cubic CoNi (Fd-3m, no. 227), (001) surface, film 3.5 angstroms in thickness by DFT (PBEsol) => calculated band gap 0.0 eV
ZrTiO4 (Pmn21), (100) surface, 5.8 Å film by DFT (PBEsol) => calculated band gap 4.1 eV [measured: bulk ZrTiO4 (alloy, Pbcn): band gap 3.65 eV (diffuse reflectance at room temperature)]
zinc metasilicate ilmenite by DFT (PBE) => calculated band gap 3.6 eV
tetragonal Zn8SeS3Te4 (I-4m2, no. 119) by HSE06@PBE => calculated band gap 1.8 eV
monoclinic CdHg4ZnSe6 (Cm, no. 8), (010) surface, film 19.2 angstroms in thickness by DFT (PBEsol) => calculated band gap 0.3 eV
SiO2 (silica), thin film exposing the (100) face, approximately 13 Å thick by HSE06@PBE => calculated band gap 6.5 eV
monoclinic Ru2GaP (P21, no. 4), (100) surface, film 4.7 angstroms in thickness by DFT (PBE) (remark: doubtful: the gap is so narrow that the bands may be crossed or inverted) => calculated band gap 0.0 eV
rhombohedral BiSbS3 (R3m, no. 160), two-dimensional (2D) nanosheet, layer count 1 by PBE0@PBE => calculated band gap 2.0 eV